Simulation summary

Nb2CAs MAX phase [P63/mmc]
functional: PW91
theoretical band gap E_g: 0.0 eV
observed: band gap 0 eV (a metal, no gap)

hcp K [P63/mmc]
functional: WC
theoretical band gap E_g: 0.0 eV
observed: K (phase not stated): band gap 0 eV (a metal, no gap)

antifluorite dilithium selenide [Fm-3m], ε_biax = -2% in the (111) plane
functional: PBE0
theoretical band gap E_g: 4.8 eV

VAs [P63/mmc]
functional: HSE06 hybrid DFT
theoretical band gap E_g: 0.0 eV
observed: VAs (Pnma): band gap 0 eV (metallic, no gap)

griceite (lithium fluoride)
functional: PW91
theoretical band gap E_g: 9.2 eV
observed: band gap 14.0 eV (approximate value)

AlAg [P3m1]
functional: DFT (PBE)
theoretical band gap E_g: 0.0 eV

cubic Li3Bi [Fm-3m]
functional: GW (G₀W₀@LDA)
theoretical band gap E_g: 0.9 eV
observed: band gap 0.7 eV (thermal gap)

HfNiGe [F-43m]
functional: PBEsol+SOC
theoretical band gap E_g: 0.6 eV

HfSiC2 [P3m1], +3% strain along [1-100], no Poisson relaxation
functional: rSCAN
theoretical band gap E_g: 1.7 eV

GaAlN2 [P3m1]
functional: DFT (PBEsol)
theoretical band gap E_g: 2.8 eV

RbTlO2 [R-3m]
functional: PBE0@PBE
theoretical band gap E_g: 2.7 eV

rock-salt SrTe [Fm-3m], -1.2% biaxial strain in the (110) plane
functional: WC
theoretical band gap E_g: 1.5 eV
observed: unstrained SrTe (Fm-3m): smallest direct gap 3.6 eV (optical spectroscopy)

Cs3KH4 [Pm-3m]
functional: DFT (PBEsol)
theoretical band gap E_g: 1.3 eV

rock-salt BaSe [Fm-3m], at 2 GPa
functional: LDA (VWN)
theoretical band gap E_g: 1.7 eV
observed: BaSe (NaCl structure, Fm-3m) at ambient pressure: band gap 3.42 eV (2 K, indirect, X-Gamma)

B2NAs [P-4m2], -1.5% uniaxial strain along [110]
functional: HSE06 hybrid DFT
theoretical band gap E_g: 0.7 eV

cadmium dichloride [Pnnm], constrained to the CaCl2 lattice
functional: DFT (PBE)
theoretical band gap E_g: 2.0 eV
observed: unstrained CdCl2 (R-3m): band gap 6.4 eV (single crystal, near-normal-incidence reflectance)

B1 potassium fluoride, ε_biax = -1.5% in the (001) plane
functional: GW (G₀W₀@PBE)
theoretical band gap E_g: 9.9 eV
observed: unstrained KF (Fm-3m): band gap 11.0 eV

GaAl2As3 [I-4m2]
functional: RPBE
theoretical band gap E_g: 1.4 eV

InAl2P3 [P3m1]
functional: PW91
theoretical band gap E_g: 1.3 eV

dialuminum trisulfide [Cc]
functional: DFT (PBE)
theoretical band gap E_g: 2.8 eV
observed: Al2S3 (wurtzite): band gap 4.1 eV (298 K)

B2AsSb [R3m], -3% strain applied along the [0001] axis
functional: PBE+D3
theoretical band gap E_g: 0.7 eV

MgInAlO4 [R3m]
functional: r2SCAN meta-GGA
theoretical band gap E_g: 3.3 eV

C54 titanium disilicide [Fddd], ε_biax = +1% in the (001) plane
functional: PW91
theoretical band gap E_g: 0.0 eV
observed: unstrained TiSi2 (Fddd): band gap 0 eV (a metal, no gap)

rock-salt MgS [Fm-3m]
functional: LAK
theoretical band gap E_g: 3.7 eV

Ru5Pt [R32]
functional: r2SCAN meta-GGA
theoretical band gap E_g: 0.0 eV

MoRuCo2 [P4/mmm]
functional: DFT (PBE)
theoretical band gap E_g: 0.0 eV

In [I4/mmm], +3% uniaxial strain along [100]
functional: AM05
theoretical band gap E_g: 0.0 eV
observed: unstrained In (I4/mmm): band gap 0 eV (a metal, no gap)

TlYS2 [R-3m]
functional: PBE0@PBE
theoretical band gap E_g: 2.8 eV

layered LiCoO2 [R-3m], -2% biaxial strain in the (10-10) plane
functional: DFT (PBEsol)
remark: doubtful
theoretical band gap E_g: 1.1 eV

B2NP [I-42d], ε_biax = +0.5% in the (110) plane
functional: vdW-DF-C09
theoretical band gap E_g: 2.3 eV

lutetium orthoniobate [I4_1/amd]
functional: PBE0
theoretical band gap E_g: 6.4 eV

InGaP2 [P3m1], +2.4% uniaxial strain along [0001]
functional: DFT (PBEsol)
theoretical band gap E_g: 0.5 eV
observed: unstrained InGaP2 (phase not stated): band gap 1.8 eV